First-principles data

[GW (G0W0@PBEsol)] tetragonal HfSnO4 in #115: calculated electronic band gap = 3.12 eV
[PBEsol] tetragonal Hf2Ag in #139, +3% equibiaxial strain in (001), other strain components zero: lowest zone-center optical phonon frequency (negative if imaginary) = 97.92 cm⁻¹
[rSCAN] Sc2AuZnGe2 in Pmm2: average DOS within approximately ±0.2 eV of the Fermi level = 0.412 states/eV per atom
[PBE] B4 MgSe (remark: without LO-TO splitting): highest phonon wavenumber at q = 0 (without LO–TO splitting) = 282 cm⁻¹
[PBE] Ti in Im-3m (remark: doubtful): volume per atom = 17.3 Å³/atom; vs measured: volume = 17.68 Å³/atom (298 K, diffraction)
[PET-OMat-S (machine-learned potential)] rhombohedral KNaBr3 in #167 (remark: without LO-TO splitting): highest phonon wavenumber at q = 0 (without LO–TO splitting) = 180 cm⁻¹
[LDA] GaTe, free-standing 2D crystal, in the unit cell of GaSe: electron affinity (EA) = 3.78 eV
[PBEsol] rhombohedral VCr3Si4 in #146, +0.8% (0001) biaxial strain: calculated electronic band gap = 0.00 eV
[PBE+D3] SiO2 in P6322, +1.5% biaxial strain in the (11-20) plane, other dimensions held (remark: doubtful): hole conductivity effective mass (directional harmonic mean) = 1.748 m_e
[PBE] NaYF4 in R-3m, +1.5% uniaxial strain along [0001], other dimensions held (remark: without LO-TO splitting): highest phonon wavenumber at q = 0 (without LO–TO splitting) = 431 cm⁻¹
[PBEsol] rhombohedral Rb2CdSe2O6 in #166: static k value = 8.7
[PW91] orthorhombic PdNiSi2 in #31, +0.5% (100) biaxial strain: calculated electronic band gap = 0.00 eV
[r²SCAN] orthorhombic ordered PbHf0.5Ti0.5O3 in #44 (remark: doubtful): shortest interatomic distance involving Pb = 2.431 angstrom
[PBE+U] MgCr3O6 in Cmmm: volume per atom = 10.8 Å³/atom
[PBEsol] trigonal ordered AlP0.5As0.5 in #156, +1.5% (0001) biaxial strain: strain energy = 5.002 meV/atom, half-trace of the in-plane stress tensor (compression negative) = 2.466 GPa
[r²SCAN] trigonal CuCdInO3 in #156: volume per atom = 12.3 Å³/atom
[PBEsol] B2 AuZn, +2% equibiaxial strain in (001), other strain components zero: average DOS within approximately ±0.2 eV of the Fermi level = 0.243 states/eV per atom, mean Fermi velocity ⟨vF⟩ = 14.49 10⁵ m/s, strain energy = 8.899 meV/atom, half-trace of the in-plane stress tensor (compression negative) = 4.889 GPa
[r²SCAN] trigonal ordered Hf1.5Zr1.5C2 in #156: density = 9.236 g cm⁻³, average nearest-neighbor distance = 2.259 angstrom, cell parameter a = 3.291 angstrom, c-axis lattice parameter = 16.43 angstrom, average distance from the Zr site to its 3 nearest neighbors = 2.247 angstrom
[HSE06@PBE] SrZrO2I2 in P4mm: calculated smallest valence-to-conduction band gap at the same k-point = 3.414 eV
[PET-MAD-S 1.6 (machine-learned potential)] orthorhombic ordered Hf0.125Ti0.875Si in #47, under uniaxial strain of +1.6% in the [010] direction: volume per atom = 14.9 Å³/atom
[PBE] orthorhombic BAl6PAs6 in #44: calculated smallest valence-to-conduction band gap at the same k-point = 0.975 eV
[PBEsol] orthorhombic ZrNb3Si2Ge2 in #25, +0.8% (001) biaxial strain: cell parameter a = 3.634 angstrom, cell parameter along the b axis = 7.747 angstrom, c-axis lattice parameter = 4.732 angstrom, density = 7.123 g cm⁻³, average nearest-neighbor distance = 2.648 angstrom, shortest Nb–neighbor distance in the first coordination shell = 2.628 angstrom
[PBE] cubic NaSi in #221: volume per atom = 20.5 Å³/atom; vs measured: NaSi (C2/c): volume = 24.23 Å³/atom (293 K, diffraction)
[WC] orthorhombic SnHgSeTe in #25, under uniaxial strain of -3% in the [001] direction: average DOS within approximately ±0.2 eV of the Fermi level = 0.213 states/eV per atom, mean Fermi velocity ⟨vF⟩ = 6.683 10⁵ m/s
[PBEsol] hexagonal SrFI in #194: electron band mass = 0.43 m_e
[PBEsol] tetragonal CdInTeSe in #123, under uniaxial strain of +3% in the [110] direction: cell parameter a = 4.233 angstrom, c-axis lattice parameter = 5.798 angstrom, density = 6.937 g cm⁻³, average nearest-neighbor distance = 2.899 angstrom, shortest In–neighbor distance in the first coordination shell = 2.899 angstrom, maximum distance from In to its first-shell neighbors = 3.046 angstrom
[PBEsol] beta-Ge3N4 in P63/m, started as P63: calculated electronic band gap = 2.12 eV
[LDA] antiperovskite MgCNi3: average DOS within approximately ±0.2 eV of the Fermi level = 0.849 states/eV per atom
[r²SCAN] cubic CoNiAl in #216: total magnetic moment per atom = 0.67 μB/atom
[RPBE] orthorhombic BaTiO3: volume per atom = 14.0 Å³/atom; vs measured: volume = 12.87 Å³/atom (diffraction)
[PBEsol] NbMn2Al in Fm-3m, +1% biaxial strain in the (001) plane: volume per atom = 13.2 Å³/atom
[PET-OMat-S+D3(BJ) (machine-learned potential)] rhombohedral ordered GaSe0.75S0.25 in #160: G_Hill = 18.76 GPa, VRH Young's modulus = 46.96 GPa, C11 = 96.47 GPa, C12 = 26.90 GPa, C13 = 9.97 GPa, C33 = 35.89 GPa